DFT results

[HSE06@PBE] cubic zinc fluoride (ZnF2) [Fm-3m]: calculated lowest direct bandgap = 6.809 eV; vs lab value: ZnF2 (P42/mnm): band gap 7.0 eV
[GW (G0W0@PBEsol)] orthorhombic AlB2N3 [Imm2], sheared by +0.75% between the [010] and [001] axes: calculated lowest direct bandgap = 4.827 eV
[HSE03] trigonal lanthanum yttrium oxide (LaYO3) [P3m1], fixed LaScO3 cell: calculated lowest direct bandgap = 5.793 eV
[PBE0@PBE] WO3 [Cmcm], +3.6% uniaxial strain along [001]: calculated lowest direct bandgap = 3.305 eV; vs lab value: unstrained WO3 (P21/c): smallest direct gap 3.5 eV (direct optical gap, photoelectrochemical)
[HSE06@PBE] kyawthuite (bismuth antimonate): calculated lowest direct bandgap = 4.370 eV
[GW (G0W0@PBE)] wurtzite SiGe, pressure: 2 GPa: calculated lowest direct bandgap = 1.170 eV
[PW91] rhombohedral SnGe3O8 [R-3]: calculated lowest direct bandgap = 1.040 eV
[PBE] tin monosulfide (SnS), ultrathin sheet: calculated lowest direct bandgap = 1.587 eV
[r2SCAN] tetragonal SnGeC6 [P-42m], pressure: 6 GPa: calculated lowest direct bandgap = 1.091 eV
[B3LYP] tetragonal SrFBr [P4/nmm], fixed SrFCl cell: calculated lowest direct bandgap = 6.632 eV
[PBE0@PBE] trigonal Sn2S3Se [P3m1]: calculated lowest direct bandgap = 2.429 eV
[r2SCAN+D3(BJ)] rhombohedral LiSbS2 [R-3m]: calculated lowest direct bandgap = 1.185 eV
[HSE06@PBE] monoclinic MgZnSi2N4 [Pc], pressure: 20 GPa: calculated lowest direct bandgap = 6.334 eV
[HSE06] In2TeSe, ultrathin sheet, uniaxial strain of +2% in the sheet plane, transverse to the shortest primitive vector: calculated lowest direct bandgap = 1.831 eV
[PBE] tetragonal CSi7 [I-42m]: calculated lowest direct bandgap = 0.380 eV
[PW91] GeSnSe4, ultrathin sheet, fixed ZrSnSe4 cell: calculated lowest direct bandgap = 0.558 eV
[PBEsol] orthorhombic lithium trisulfide (Li2S3) [Cmc2_1]: calculated lowest direct bandgap = 1.827 eV
[PBE] tetragonal Cs2SnICl5 [I4mm], (100)-plane biaxial strain: +3%: calculated lowest direct bandgap = 1.785 eV
[HSE06] monoclinic TaNb2AsO10 [Pm], ε = -3% along [010], all other strain components zero: calculated lowest direct bandgap = 2.478 eV
[PBE] Sr2TiGeO6 [Fm-3m]: calculated lowest direct bandgap = 2.835 eV
[HSE06@PBE] CsCl-type NaBr [Pm-3m]: calculated lowest direct bandgap = 4.768 eV; vs lab value: NaBr (Fm-3m): band gap 7.1 eV
[GW (G0W0@PBE)] trigonal Al2SeS [P-3m1]: calculated lowest direct bandgap = 3.281 eV
[PBE0@PBE] trigonal GaYN2 [P3m1]: calculated lowest direct bandgap = 2.762 eV
[PBE0@PBE] orthorhombic Ba3B2P4 [P2_12_12_1]: calculated lowest direct bandgap = 2.903 eV
[PBE0] tetragonal PbTiO3 [P4mm], -2.25% uniaxial strain along [001], other dimensions held: calculated lowest direct bandgap = 4.624 eV
[PBE0@PBE] monoclinic InGaN2 [Cm], ε = +1.6% along [100], all other strain components zero: calculated lowest direct bandgap = 1.803 eV; vs lab value: In0.5Ga0.5N (alloy, wurtzite, P63mc): band gap 1.75 eV (film, 295 K, optical absorption)
[LDA] cubic CsRbZrCl6 [F-43m]: calculated lowest direct bandgap = 3.435 eV
[r2SCAN] rhombohedral YSc5In2N8 [R3m], uniaxially strained by +4.5% along [11-20]: calculated lowest direct bandgap = 1.681 eV
[vdW-DF-cx] orthorhombic Al4PAs2Sb [Amm2]: calculated lowest direct bandgap = 0.749 eV
[HSE06] monoclinic ZrTi2GeO8 [P2], ε = +3% along [010], all other strain components zero: calculated lowest direct bandgap = 4.151 eV
[PBEsol] GeSi5C6 [P3m1]: calculated lowest direct bandgap = 2.986 eV
[PBE0@PBE] tetragonal MgSnSe2 [P4/nmm]: calculated lowest direct bandgap = 1.840 eV